First-principles data

CoNiCuSn (Amm2), 1 + 1 superlattice by DFT-PBEsol → D(E) averaged from about 0.4 eV below to about 0.4 eV above E_F 0.909 states/eV per atom, electron spin polarization in an energy window around E_F -5.84 %, maximum atom-resolved spin moment 0.358 μB
BaGa3Ge (I4mm) by PET-MAD-S 1.6 (machine-learned potential) → VRH shear modulus G 22.43 GPa, Hill-averaged Young's modulus 58.44 GPa, elastic stiffness coefficient c11 65.64 GPa, elastic stiffness coefficient c12 50.55 GPa, elastic stiffness coefficient c13 34.23 GPa, elastic stiffness coefficient c33 75.61 GPa
Pd2AlSn (P21/c), 2 + 2 superlattice by DFT-r2SCAN → E_form -0.64 eV atom⁻¹
Li4AgAuSb2 (P-4m2), 1 + 1 superlattice by DFT (LDA) (remark: doubtful: it includes the strain energy of another functional's geometry) → E_form -0.53 eV atom⁻¹
IrGe (P63/mmc) by WC → V/N 16.1 A^3/atom; vs experiment: IrGe (Pnma): volume = 15.37 Å³/atom (diffraction)
YPtNiIn (P63mc) by MACE-MPA-0 (machine-learned potential) → VRH shear modulus G 35.54 GPa, Hill-averaged Young's modulus 95.80 GPa, elastic stiffness coefficient c11 154.7 GPa, elastic stiffness coefficient c12 97.70 GPa, elastic stiffness coefficient c13 72.75 GPa, elastic stiffness coefficient c33 150.2 GPa
trigonal BaSi2 by WC → D(E) averaged from about 0.4 eV below to about 0.4 eV above E_F 0.338 states/eV per atom
GdYRu2Pd2 (Imm2), 1 + 1 superlattice by DFT-PBEsol → density ρ 10.32 g/cm3, average nearest-neighbor distance 2.732 angstrom, cell parameter a 5.043 angstrom, b 5.346 angstrom, c-axis lattice parameter 7.888 angstrom, avg. distance from Y to its 16 NNs 3.157 angstrom
FeCl2, freestanding sheet, two layers, turned 180°, Cl over Cl by HSEsol → magnetic moment 1.33 μB per atom
TiNiPt2Al2 (Amm2) by HSE12 → D(E) averaged from about 0.4 eV below to about 0.4 eV above E_F 0.456 states/eV per atom
Fe2Co2PtNi (P6/mmm), 2 + 2 superlattice by DFT-r2SCAN → D(E) averaged from about 0.4 eV below to about 0.4 eV above E_F 0.678 states/eV per atom, electron spin polarization in an energy window around E_F -65.59 %, maximum atom-resolved spin moment 2.909 μB
AgBi (Pmma) by mBEEF (remark: doubtful) → index of refraction at 589 nm 2.051
Ga2Se2S (I41md) by SevenNet-0 (machine-learned potential) → VRH shear modulus G 10.59 GPa, Hill-averaged Young's modulus 27.48 GPa, elastic stiffness coefficient c11 53.15 GPa, elastic stiffness coefficient c12 11.02 GPa, elastic stiffness coefficient c13 9.28 GPa, elastic stiffness coefficient c33 39.71 GPa
AuZn3 (I4/mmm) by DFT-r2SCAN → density ρ 11.02 g/cm3, average nearest-neighbor distance 2.745 angstrom, cell parameter a 3.931 angstrom, c-axis lattice parameter 7.667 angstrom, avg. distance from Zn to its 12 NNs 2.757 angstrom
LuScMn2Ru2Ge4 (C222) by DFT-r2SCAN → magnetic moment 0.59 μB per atom
ZnCN2 (R-3m) by BEEF-vdW (remark: doubtful) → directionally averaged hole effective mass (harmonic mean) 0.923 m₀
Ag2InGaO4 (P2/c), 2 + 2 superlattice by DFT-PBEsol (remark: doubtful) → directionally averaged hole effective mass (harmonic mean) 0.707 m₀
ordered Zr0.5Ti0.5O2 (Pmma), 2 + 2 superlattice by DFT-HSE06 → density ρ 4.858 g/cm3, average nearest-neighbor distance 2.004 angstrom, cell parameter a 6.697 angstrom, b 3.113 angstrom, c-axis lattice parameter 13.32 angstrom, avg. distance from Ti to its 6 NNs 2.002 angstrom; vs experiment: Zr0.5Ti0.5O2 (orthorhombic, Pbcn): density = 5.15 g/cm³ (theoretical density from unit cell)
ordered Ba1.5Sr1.5SnO (R-3m), 1 + 1 superlattice by BEEF-vdW → V/N 30.8 A^3/atom
CaSn2Se3 (P-3m1) by DFT-r2SCAN → electron band mass 0.19 m₀
bcc Ag by PBEsol+D3 → V/N 16.3 A^3/atom; vs experiment: Ag (Fm-3m): volume = 17.05 Å³/atom (293 K, diffraction)
AlSb (P42/mnm) by EV93 → strong-absorption onset (α = 10 μm⁻¹) 2.376 eV, optical reflectivity at a wavelength of 589 nm 36.20 %, index of refraction at 589 nm 4.011, 589 nm extinction coefficient 0.195, index of refraction at 193 nm 0.704, 193 nm extinction coefficient 2.249; vs experiment: AlSb (F-43m): refractive index = 3.14 (long-wavelength electronic limit)
Ba2CuAs (Fm-3m) by SevenNet-0 (machine-learned potential) → ν (Hill average) 0.357, polycrystalline P-wave velocity 2.704 km/s, transverse wave speed c_T in a polycrystalline solid 1.275 km/s, elastic Debye temperature θ_D 134.8 K
ordered Al0.5In0.5B2 (Pmmm), 1 + 1 superlattice by DFT (LDA) → V/N 9.8 A^3/atom
ordered NbIrSi0.5Ge0.5 (P-6m2) by DFT (LDA) → V/N 14.8 A^3/atom
Ti4Sn2CP (P-6m2), 2 + 2 superlattice by DFT-r2SCAN → E_form -0.79 eV atom⁻¹
ordered IrSn0.5Ge0.5 (P-3m1), 2 + 2 superlattice by DFT-PBEsol → optical reflectivity at a wavelength of 589 nm 61.00 %, index of refraction at 589 nm 2.110, 589 nm extinction coefficient 3.459, index of refraction at 193 nm 1.693, 193 nm extinction coefficient 2.574
Li3AgH4Se2S2 (P2), 2 + 2 superlattice by DFT-HSE06 → electron band mass 0.40 m₀
ordered TiSe0.5S0.5 (P-3m1), 2 + 2 superlattice by DFT-PBEsol → V/N 15.3 A^3/atom
AgRuRh2Co2 (Pmm2), 1 + 1 superlattice by DFT-r2SCAN → magnetic moment 0.95 μB per atom
CuAuSn (I4/mmm) by HSE03+SOC → computed E_gap 0.00 eV
InSb2Te4, freestanding sheet, two layers, turned 180°, Te over Te by r2SCAN+D3(BJ) → computed E_gap 0.00 eV